Calculated properties

Mg3Sn (Pm-3m)
functional: MACE-MPA-0 (machine-learned potential)
min. optical phonon freq. at Γ (imag. as negative): 119.0 cm⁻¹

SnZrO<sub>3</sub> (tin zirconium oxide) (R3m), biaxially strained by -0.5% in the (0001) plane
functional: PET-MAD-S 1.6+D3(BJ) (machine-learned potential)
strain energy: 0.600 meV per atom
average in-plane stress (tensile positive): -1.329 GPa

Al<sub>4</sub>SnO<sub>8</sub> (aluminum tin oxide) (C2/m), biaxially strained by +0.75% in the (001) plane
functional: rigid-ion Morse (force field)
strain energy: 1.373 meV per atom
average in-plane stress (tensile positive): 2.857 GPa

CoPd<sub>3</sub>Si<sub>4</sub> (cobalt palladium silicide) (Pm)
functional: MACE-MPA-0 (machine-learned potential)
formation enthalpy: -0.54 eV atom⁻¹

BaSnO<sub>2</sub> (barium tin oxide) (P4mm)
functional: DFT (r2SCAN)
computed min. direct gap: 1.518 eV

Sn<sub>2</sub>SSe, isolated sheet, uniaxially strained in-plane by +0.8%, normal to a shortest lattice vector
functional: DFT (PBE)
computed bandgap energy: 1.02 eV

Ba2ZrTiO6 (P4/mmm), at 6 GPa
functional: PW91
remark: doubtful
average electron effective mass: 0.69 m₀

WO3 (Pm-3m), -1.5% uniaxial strain along [111]
functional: PET-MAD-S 1.6 (machine-learned potential)
remark: without LO-TO splitting
highest phonon wavenumber at q = 0 (without LO–TO splitting): 568 cm⁻¹

Mg-Li-Ir-In compound Mg<sub>2</sub>LiIr<sub>3</sub>In<sub>2</sub> (P-4m2)
functional: DFT (PBEsol)
formation enthalpy: -0.19 eV atom⁻¹

tetragonal barium titanate
functional: DFT (PBE)
remark: without LO-TO splitting
highest phonon wavenumber at q = 0 (without LO–TO splitting): 572 cm⁻¹
experiment: highest zone-centre phonon = 515 cm⁻¹ (single crystal, Raman)

Li-Ag-Cd compound Li<sub>2</sub>AgCd (F-43m)
functional: PET-OMat-S (machine-learned potential)
min. optical phonon freq. at Γ (imag. as negative): 112.4 cm⁻¹

Sn<sub>2</sub>SiGe<sub>3</sub> (P3m1), biaxially strained by +1% in the (0001) plane
functional: DFT (PBEsol)
V/N: 26.4 Å³ per atom

MgGaAlO<sub>4</sub> (magnesium gallium aluminum oxide) (Imma)
functional: DFT (PBEsol)
average electron effective mass: 0.32 m₀

zinc-blende GaN (F-43m), at 1.5 GPa
functional: PET-MAD-S 1.6 (machine-learned potential)
remark: doubtful: it includes the strain energy of another functional's geometry
enthalpy with the P63/mmc phase taken as zero: -461.5 meV per atom

barium oxide (P4/nmm)
functional: r2SCAN+D3(BJ)
calculated density: 6.388 g/cm³
avg. NN distance r<sub>NN</sub>: 2.579 Å
a-axis lattice constant: 4.650 Å
c-axis lattice parameter: 3.687 Å
mean Ba-site bond distance (CN = 4): 2.579 Å
experiment: BaO (cubic, Fm-3m): density = 5.992 g/cm³ (single crystal, 298 K)

Au-Ag-Sn compound AuAg<sub>2</sub>Sn<sub>3</sub> (Fmm2), [100] axis strained uniaxially by -2%
functional: DFT (PBEsol)
maximum first-shell Au–neighbour separation r<sub>max</sub>: 2.923 Å
strain averaged over the two transverse directions: 0.678 %